Crystal, Symmetry, System, Functional, Computed energy gap [eV], measured
chalcopyrite AgGaSe2, "I-42d, No. 122", uniaxial strain ε = +1.6% along [100], PBE0@PBE, 1.9, unstrained AgGaSe2 (I-42d): band gap = 1.83 eV
AlB2N3, Fmm2, -, DFT (LDA), 2.3, -
AlInN3Y, "I4mm, No. 107", at the lattice parameters of YInGaN3, DFT-PBE, 0.7, -
CdPbSe2, "P3m1, No. 156", -, DFT-PBE, 1.0, -
Sb2Se3, Pnma, +1.5% uniaxial strain along [010], HSE06@PBE, 1.2, "unstrained Sb2Se3 (orthorhombic, Pnma): band gap = 1.2 eV"
AlNbRu2, "P4/mmm, No. 123", [110]–[001] shear strain: +4.5%, revPBE, 0.0, -
V2CO, R-3m, "-4.5% biaxial strain in the (0001) plane, other dimensions held", DFT-PBE, 0.0, -
Ba3Hf2O9Zr, "P4/mmm, No. 123", -, DFT-PBE, 3.4, -
Pb3HfTi2O9, P4/mmm, -, PBEsol0, 3.5, -
Cd2GeO6W, "R3, No. 146", -, WC, 1.4, -
B4InN5, "R3m, No. 160", -, DFT-PBE, 0.0, -
cubic O3SrTi, "Pm-3m, No. 221", under biaxial strain of +0.75% in the (111) plane, GW (G0W0@PBE), 3.2, "unstrained O3SrTi (Pm-3m): band gap = 3.2 eV (powder, photoelectrochemical photocurrent spectrum)"